DFT results

gas-phase dissociation YH(NHMe)2⁻ → YH(NHMe)⁻ + NHMe by ωB97M-V//ωB97X-D3(BJ) (remark: not checked against measurements) -> D(0 K) 3.48 eV
gas-phase dissociative ionization e⁻ + GaMe2(OtBu) → GaMe2 + OtBu⁺ (rearranged) + 2 e⁻ by B2GP-PLYP-D3(BJ)//ωB97X-D3(BJ) (remark: not checked against measurements) -> thermochemical onset at 0 K 10.05 eV
beta-Si3N4 (0001) surface bearing 6.0 NH2 and 6.0 NH per nm², etch step (*N)2(*NH)SiF + HF(g) → (*N)(*NH)SiF2 + *NH (HF breaking the Si-N back bond (to *N), with a neighbouring group of the surface as the proton's relay), lateral cell area of 1.50 nm² by transition-state theory on rev-vdW-DF2//r2SCAN+rVV10 (remark: r2SCAN+rVV10 missed its lab check on barriers) -> log10 of the gas-surface reaction rate per open site in s⁻¹ at 1 Torr and 250 °C, gas phase as the initial state -11.1, log10 of the gas-surface reaction rate per open site in s⁻¹ at 1 Torr and 600 °C, gas phase as the initial state -5.7, log10 of the rate constant (s⁻¹) from the adsorbed state at 25 °C -23.3, log10 of the rate constant (s⁻¹) from the adsorbed state at 250 °C -7.9, log10 of the rate constant (s⁻¹) from the adsorbed state at 600 °C 0.3
Ge-doped W(110) (one substitutional dopant, site 4.4 Å below the surface) by BEEF-vdW on rescaled rev-vdW-DF2 geometries (remark: the same calculation in rev-vdW-DF2 missed its lab check on pure metals) -> Ge_W defect formation energy with chemical potentials from solid Ge and solid W 1.22 eV
hydroxyl-terminated α-Al2O3(0001) (15.3 μ-OH/nm²), band of the bend of OH bonded to two Al and Hf (mixed with the bend of OH bonded to two Al; the 2nd highest in wavenumber of 3 such; 2 modes per cell) at the reacting site after the step O-H* + Hf(OMe)4 → O-Hf(OMe)3* + MeOH, lateral cell size 1.4 nm² by rev-vdW-DF2 (remark: not checked against measurements; the product may have lower forms) -> out-of-plane IR intensity per cell 49 km/mol
the gas-phase dissociative electron attachment e⁻ + TiCp → Ti + Cp⁻ by r2SCAN-D4//ωB97X-D3(BJ) (remark: not checked against measurements; a ground state's spin is unsure) -> thermochemical onset at 0 K 2.38 eV
SiMeCl3 adsorbed on bare Ru(0001), coverage 0.99 per nm², intact by vdW-DF2 (remark: the same calculation in r2SCAN+rVV10 missed its lab check; at best metastable, as a reacted form is lower in r2SCAN+rVV10) -> adsorption energy (negative if bound) -0.43 eV
cubic TiC (titanium carbide) (space group Fm-3m), random vacancies on the Ti sublattice, 24% of Ti sites, equivalent to 12.0 per 100 total lattice sites by PBEsol (remark: many defects may have changed form on relaxing; some light atoms bonded to each other; not fully relaxed) -> N(EF) 0.29 states/(eV atom)
tetragonal Pt2Si (diplatinum silicide) (space group I4/mmm), (001)-oriented surface, outer planes as cut: Pt2/Si/Pt2/Si at depths of 0.0/1.5/3.0/4.5 Å, axes: 4.0 × 4.0 × 6.0 Å by RPBE//rev-vdW-DF2 (remark: not checked against measurements) -> work function Φ 5.3 eV [experiment: Pt2Si (I4/mmm): work function 5.17 eV (photoemission in ultrahigh vacuum)]
amorphous Al2O3 between TaN(001) electrodes with 4.8 more O per nm², Ta atom (bonded to 5 N at 2.04 to 2.31 Å; 2.0 Å from the defect's centre; in the electrode's outer plane) at an O vacancy (2.0 Å into the amorphous Al2O3 from the electrode's outer plane) in a stack by LAK ΔSCF on r2SCAN geometries (remark: atoms' shifts narrowly missed their lab check; one small model of the interface; the stack has a lower, rebuilt form; a lower structure may be missing) -> Ta 4f core-level shift relative to the free TaF5 molecule (solid BE from EF, molecular BE from E_vac) -11.64 eV, Ta 4f XPS chemical shift from the mean line of the electrode interior in the defect-free stack 0.01 eV
α-cristobalite SiO2(101) with 4.9 single silanols per nm², O atom (in C2H7O2Si; bonded to O and Si) of the adsorbed product of the step O-SiMe2(NMe2)* + H2O2 → O-SiMe2(OOH)* + HNMe2 (earlier: SiMe2(NMe2)2 binds at O-H and loses NMe2 as HNMe2), coverage 0.61 per nm² by r2SCAN on r2SCAN+rVV10 geometries (remark: the product may have lower forms) -> Q_Bader of O (ground state) -0.81 e
Pd adatom on free-standing single-layer 1H-MoS2 under 2% biaxial tensile strain, with one S vacancy in the top face and one in the bottom face as close as possible, at its adsorption site by r2SCAN+rVV10 -> net atomic charge of Pd from Bader analysis -0.15 e, Hirshfeld spin population of Pd, N↑ − N↓ 0.00 μB, total magnetic moment 0 μB, minimum Pd–Mo separation 2.65 Å
Ta(NMe2)5 adsorbed on θ-TaN(0001), with a full layer of NH in the places of the next N, coverage 1.12 per nm², intact by rev-vdW-DF2 (remark: not checked against measurements; an idealized termination) -> adsorption energy (negative if bound) -0.87 eV
rutile TiO2 with 1 Ti replaced by Mg and 1 oxygen vacancy in a supercell of 16 formula units, minimum-energy arrangement among those tried, cell and ions relaxed to zero stress, Cm, a ≤ b along the undistorted rutile axes, single-domain state, fixed cell, 0 K by PBEsol (remark: the same calculation in r2SCAN+rVV10 missed its lab check; the cell is polar, so this may be a frozen ferroelectric's response; undoped rutile TiO2 comes out much too soft) -> mean zero-frequency dielectric permittivity ε(0) 193, static dielectric constant along a 196, b-axis static dielectric constant 196, static permittivity parallel to the c axis 187
O-transfer step from adsorbed MoOI2 to the Mo(110) surface, MoOI2* → MoI2* + O* by rev-vdW-DF2 (remark: this method missed its lab check; the saddle has no imaginary mode on a rigid slab) -> reaction barrier measured from the adsorbed reactant 0.14 eV
a-InGaZnO4 (low density, 5.53 g/cc), O atom (neighbours Ga at 1.85 Å (which has 4 O), Ga at 1.87 Å (4 O), Zn at 2.02 Å (4 O)), quenched sample no. 2, free of defects by HSE06 ΔSCF on r2SCAN geometries (remark: not checked against measurements; a learned potential made the glass) -> O 1s core-level shift (CLS) from the mean O binding energy in the pristine film 0.40 eV